Calculated properties

[r2SCAN+U] Mn2HF3 (P2/m): B_0 = 77 GPa
[r2SCAN meta-GGA] Co3IrO6 (R3, No. 146): B_0 = 273 GPa
[r2SCAN meta-GGA] Ga2AlV3O12 (P-1, No. 2): B_0 = 168 GPa
[r2SCAN meta-GGA] IrAlGe (F-43m, No. 216): B_0 = 164 GPa
[r2SCAN+U] Ti3O5 (C2/m, No. 12): B_0 = 138 GPa
[r2SCAN meta-GGA] HBO2 (P21/c, No. 14): B_0 = 27 GPa
[r2SCAN meta-GGA] SrThTa2O8 (C2, No. 5): B_0 = 137 GPa
[r2SCAN meta-GGA] NiCuSi (P63/mmc, No. 194): B_0 = 193 GPa
[r2SCAN+U+rVV10] W4PCl11 (C2/m, No. 12): B_0 = 17 GPa
[DFT-LDA] NdN (P63mc, No. 186): B_0 = 123 GPa; vs observed: NdN (Fm-3m): bulk modulus 146 GPa (high-pressure powder X-ray diffraction)
[r2SCAN+rVV10] Ga3OCl4 (P-1, No. 2): B_0 = 17 GPa
[r2SCAN+U] WBO3 (P63/m, No. 176): B_0 = 66 GPa